DFT results

When ordered Ba<sub>0.5</sub>Ca<sub>0.5</sub>TiO<sub>3</sub> (Cmcm) is calculated with rigid-ion Morse (force field) (remark: doubtful; without LO-TO splitting), the highest Γ-point phonon frequency is 854 1/cm.
Measurements on CoAl (Pm-3m) find a Young's modulus of 300 GPa. We ran PET-OMAD-S (machine-learned potential) on cobalt aluminide (P2<sub>1</sub>3) and found that its G<sub>Hill</sub> is 77.20 GPa, its polycrystalline Young's modulus (Hill) is 201.6 GPa, its c<sub>11</sub> is 294.5 GPa, its c<sub>12</sub> is 111.7 GPa, its c<sub>44</sub> is 68.95 GPa and its Poisson's ratio from the Hill-averaged bulk and shear moduli is 0.305.
We ran DFT (r2SCAN) on Pt1 Si1 Ti1 (Pnma) and found that its longest Ti–X distance (X = first-shell neighbor) is 3.368 Å.
When In0.5Ga0.5N (alloy, wurtzite, P63mc) is measured, the band gap is 1.75 eV (film, 295 K, optical absorption). When InGaN2 (P-4m2) is calculated with DFT-LDA, the theoretical minimum direct band gap is 0.439 eV.
When Ba1 Nb3 O9 Sr2 (P4/mmm) (+1.6% biaxial strain parallel to (110)) is calculated with DFT (PBEsol) (remark: doubtful), the energy difference ΔE with respect to the unstrained lattice is 6.040 meV/atom.
When Ge3 Pt2 (Pnma) (+2.4% uniaxial deformation along [001], cell otherwise fixed) is calculated with DFT (r2SCAN), the mean nearest-neighbour (NN) spacing is 2.525 Å, the smallest first-neighbour distance of germanium is 2.508 Å and the longest Ge–X distance (X = first-shell neighbor) is 2.644 Å.
When Mo1 N5 Nb1 Ti3 (I4mm) is calculated with DFT (PBEsol), the formation enthalpy is -1.5 eV atom⁻¹.
When zirconium silicon sulfide (P4/nmm) (-0.8% [100] uniaxial strain) is calculated with PET-MAD-S 1.6 (machine-learned potential), the softest optical mode frequency at q = 0 (negative if unstable) is 132.2 1/cm.
When ordered SrHf<sub>0.5</sub>Ti<sub>0.5</sub>O<sub>3</sub> (P4/mmm) (-1.5% biaxial strain parallel to (001)) is calculated with DFT (PBE), the V/N is 13 Å³ per atom.
We ran PBEsol0 on Ga1 O6 Sc3 (R3) (+3% biaxial strain parallel to (11-20)) and found that its theoretical band-gap energy is 6.5 eV.
We ran rSCAN on C2 Cr1 Mo1 (R-3m) (+2% biaxial strain parallel to (0001)) and found that its V/N is 10 Å³ per atom.
We ran PBEsol+D3(BJ) on Cd2 Cu1 Ga1 Se4 (I-42m) and found that its formation enthalpy is -0.4 eV atom⁻¹.
When Ba2NiMoSe6 (Fm-3m) (at 3 GPa) is calculated with DFT (PBEsol), the V/N is 23 Å³ per atom.
We ran DFT (PBE) on a freestanding sheet of ordered PdSe<sub>0.5</sub>Te<sub>0.5</sub> (fixed Ni<sub>2</sub>SeTe cell) and found that its electronic density of states near the Fermi level (within about 0.2 eV) is 0.793 states/eV per atom.
Measurements on Si2N2O (Cmc21) at ambient pressure find a volume of 11.70 Å³/atom (diffraction). We ran DFT-LDA on sinoite (disilicon dinitride oxide) (under 8 GPa pressure) and found that its V/N is 11 Å³ per atom.
When Cu2 O24 P6 Te1 Ti3 (R3) (+3% biaxial strain parallel to (0001)) is calculated with PBE0+D3(BJ), the theoretical minimum direct band gap is 3.082 eV.
Experimentally, unstrained SiO2 (P42/mnm) has an optical gap of 8.75 eV (single crystal, 290 K, optical absorption threshold). When β-quartz silica (-4.5% [1-100] uniaxial strain) is calculated with DFT (PBE), the theoretical minimum direct band gap is 5.711 eV.
We ran PET-OMat-S (machine-learned potential) on C1 Cr2 Mo4 N1 (P-3m1) (remark: without LO-TO splitting) and found that its highest Γ-point phonon frequency is 646 1/cm.
When Be5 Cd1 O6 (Cm) (fixed Be<sub>5</sub>ZnO<sub>6</sub> cell) is calculated with HSEsol, the theoretical minimum direct band gap is 5.277 eV.
We ran PBEsol+D3 on Al3BAs4 (P-43m) and found that its V/N is 20 Å³ per atom.
We ran DFT-LDA on BaSrSnZrO6 (Pmmm) (remark: doubtful: it includes the strain energy of another functional's geometry) and found that its formation enthalpy is -3.2 eV atom⁻¹.
When Hf1 Mo2 N3 (P6<sub>3</sub>/mmc) is calculated with PET-OMat-S (machine-learned potential), the formation enthalpy is -0.7 eV atom⁻¹.
When Al7 As2 P3 Sb2 (R3m) is calculated with revTPSS, the reciprocal of the direction-averaged inverse hole effective mass is 0.280 mₑ.
When AgMg2GaS4 (Pmn21) is calculated with DFT (r2SCAN), the theoretical minimum direct band gap is 2.816 eV.
When Bi1 La2 O6 Ru1 (R3) is calculated with SevenNet-0 (machine-learned potential), the c<sub>44</sub> is 23.62 GPa, the Poisson's ratio from the Hill-averaged bulk and shear moduli is 0.400, the longitudinal wave velocity of the polycrystalline aggregate is 3.924 km s⁻¹, the transverse elastic wave velocity in the polycrystal is 1.601 km s⁻¹ and the elastic Debye temperature θ<sub>D</sub> is 217.2 K.
When Fe3 Ga4 O12 Y1 (C2) is calculated with PBE+U, the length of lattice vector a is 7.407 Å, the lattice parameter b is 11.28 Å, the lattice constant c is 6.621 Å and the angle between the a and c axes of the conventional cell is 115.0 °.
When Co4 Lu1 P2 (P4<sub>2</sub>/mnm) is calculated with SCAN (remark: doubtful: it includes the strain energy of another functional's geometry), the formation enthalpy is -0.7 eV atom⁻¹.
When HfMo (P-6m2) is calculated with LAK (remark: doubtful), the average Fermi velocity is 3.131 10⁵ m/s.
We ran rVV10 on ordered In<sub>0.8</sub>Al<sub>0.2</sub>P (Imm2) (-2.4% biaxial strain in (100), no Poisson relaxation) and found that its average electron effective mass is 0.09 mₑ.
We ran PBE+D3(BJ) on W3VS7Se (P3m1) (-2% biaxial strain in the (0001) plane) and found that its V/N is 17 Å³ per atom.
We ran LAK on Al4 C2 Ge1 (R3m) and found that its electronic density of states near the Fermi level (within about 0.2 eV) is 0.232 states/eV per atom.
When ordered In<sub>0.5</sub>Ga<sub>0.5</sub>P<sub>0.5</sub>As<sub>0.5</sub> (R3m) is calculated with PET-MAD-S 1.6 (machine-learned potential), the V/N is 24 Å³ per atom.